DFT-HSE06 predicts that celestine (SrSO4) in Pnma has a calculated band gap of 8.03 eV.
PBE+U gives Li<sub>2</sub>Mo<sub>2</sub>O<sub>5</sub>(SeO<sub>3</sub>)<sub>2</sub> in Pmn2<sub>1</sub> an E<sub>form</sub> of -1.76 eV/atom.
DFT (LDA) predicts that K<sub>6</sub>Yb<sub>3</sub>P<sub>5</sub>S<sub>20</sub> in C2/c has a lattice parameter along the a axis of 26.412 Å, a b-axis length of 12.279 Å, a unit-cell edge length c of 24.624 Å and a β of 117.84 °.
rVV10 predicts that thorium oxyselenide (ThOSe) in P4/nmm has a V/N of 19.9 Å³ per atom. When it is measured, the volume is 18.88 Å³/atom (100 K, diffraction).
rVV10 gives schafarzikite (FeSb<sub>2</sub>O<sub>4</sub>) a site-resolved spin magnetic moment of Fe of 3.38 μ_B. Experimentally, it has an ordered moment of 3.8 μB (for Fe, 4.2 K, neutron powder diffraction).
r²SCAN+rVV10 predicts that vacancy-ordered double perovskite cesium tellurium bromide has a lattice parameter along the a axis of 10.866 Å. When it is measured, a = 10.916 Å (single crystal, 293 K, single-crystal X-ray diffraction).
PBE+D3 gives Cd<sub>12</sub>Ge<sub>17</sub>B<sub>8</sub>O<sub>58</sub> in P-4 a lattice parameter along the a axis of 15.052 Å and a unit-cell edge length c of 4.741 Å. Measurements on it find a = 14.928, c = 4.697 Å (293 K, diffraction).
r²SCAN0 predicts that barium zinc oxysulfide (BaZnOS) in Cmcm has an E<sub>form</sub> of -2.12 eV/atom.
G0W0@r²SCAN, plus r²SCAN's shift by spin-orbit coupling gives bismuth thiophosphate (BiPS<sub>4</sub>) in Ibca (using the r2SCAN-rVV10 relaxed structure) a calculated band gap of 2.11 eV.
G0W0@r²SCAN predicts that K<sub>3</sub>CdB<sub>5</sub>O<sub>10</sub> in P2<sub>1</sub>/c (geometry optimized with r2SCAN) has a calculated band gap of 7.11 eV.
revPBE gives Ag2CrO4 in Pnma (remark: it relaxed far from the starting structure) an E<sub>form</sub> of -1.01 eV/atom. In experiments on it, the formation enthalpy is -731.74 kJ/mol (298 K).
optB88-vdW predicts that Nd3Ni13B2 in P6/mmm (remark: 4f moments left out) has a net magnetization of 0.06 μB/atom. Measurements on Nd3Ni13B2 (phase not stated) find a saturation moment per atom of 0.381 μB (4.2 K, at 9 T).
PBE0 predicts that Cu<sub>3</sub>CdTi<sub>4</sub>O<sub>12</sub> in Im-3 has a calculated band gap of 4.02 eV.
BEEF-vdW gives rock salt potassium iodide a TO phonon wavenumber at the Brillouin zone centre of 93.5 1/cm. In the lab, it shows a zone-centre TO phonon of 101 cm⁻¹ (table mostly at 300 K).
DFT-HSE06 predicts that MgCu2-type CaAl<sub>2</sub> has an E<sub>form</sub> of -0.33 eV/atom. When it is measured, the formation enthalpy is -100 kJ/mol, or -0.346 eV/atom.
r²SCAN+rVV10 gives EuPO4 in P21/c a V/N of 11.7 Å³ per atom. As measured, it has a volume of 11.57 Å³/atom (diffraction).
r²SCAN+rVV10 predicts that FeTe2O5Br in P21/c has an atomization energy per atom of 4.04 eV/atom.
DFT-r2SCAN gives CaCl2-type calcium bromide an atomization energy per atom of 3.89 eV/atom. When CaBr2 (Pnnm) is measured, the cohesive energy is 263.8 kcal/mol (298 K).
r²SCAN+D4 predicts that Zr<sub>3</sub>Al in Pm-3m has a net magnetization of 0.00 μB/atom.
optB86b-vdW gives hcp Co in P63/mmc a B<sub>0</sub> of 232 GPa. As measured, Co (P63/mmc) has a bulk modulus of 182 GPa.
r²SCANh predicts that CaMg2Bi2 in P-3m1 has a V/N of 30.0 Å³ per atom. When it is measured, the volume is 29.76 Å³/atom (diffraction).
DFT-r2SCAN predicts that Ni2HfGa in Fm-3m has a lattice parameter along the a axis of 6.016 Å. When it is measured, a = 6.045 Å (diffraction).
SCAN predicts that samarium scandate (SmScO<sub>3</sub>) in Pnma has a B<sub>0</sub> of 181 GPa.
B3LYP predicts that TlAgTe<sub>2</sub> in I-4m2 has a lattice parameter along the a axis of 3.695 Å and a unit-cell edge length c of 19.070 Å. In experiments on it, a = 3.92, c = 15.22 Å (diffraction).
MS2 gives rock salt lead telluride in Fm-3m a lattice parameter along the a axis of 6.444 Å. In experiments on it, a = 6.461 Å (single crystal, undoped).
r²SCAN+rVV10 gives scheelite calcium tungstate an elastic tensor component C<sub>33</sub> of 142 GPa, an elastic tensor component C<sub>44</sub> of 35.7 GPa and an elastic tensor component C<sub>66</sub> of 43.4 GPa. Experiment gives CaWO4 (I41/a) a C33 of 128 GPa (single crystal, 293 K), a C44 of 34 GPa (single crystal, 293 K) and a C66 of 44.9 GPa (single crystal, 293 K).
rVV10 gives lawsonite (CaAl<sub>2</sub>Si<sub>2</sub>O<sub>7</sub>(OH)<sub>2</sub>·H<sub>2</sub>O) in Cmcm a V/N of 9.1 Å³ per atom. In the lab, it shows a volume of 8.88 Å³/atom (295 K, diffraction).
BEEF-vdW predicts that niobium tin carbide MAX phase has a lattice parameter along the a axis of 3.268 Å and a unit-cell edge length c of 13.941 Å. In experiments on it, a = 3.247, c = 13.771 Å (293 K, powder X-ray diffraction).
revPBE predicts that monoclinic chromium(II) sulfide (remark: in its own antiferromagnetic order) has a net magnetization of 0.00 μB/atom.
r²SCAN+rVV10 with independent particles and HSE06's gap, where absorption reaches 1 per μm gives rock-salt BaS in Fm-3m (on the r2SCAN+rVV10 structure) (remark: by direct transitions alone, 0.13 eV above the indirect gap) a calculated optical band gap of 3.25 eV. Experimentally, it has a band gap of 3.8 eV (rock salt, indirect).
MS2 predicts that hP12-WB2 in P63/mmc has an elastic tensor component C<sub>33</sub> of 677 GPa, an elastic tensor component C<sub>44</sub> of 234 GPa and an elastic tensor component C<sub>66</sub> of 240 GPa.
SCAN gives γ-CuI in F-43m a lattice parameter along the a axis of 6.001 Å. Experimentally, CuI (F-43m) has a = 6.06 Å (zincblende).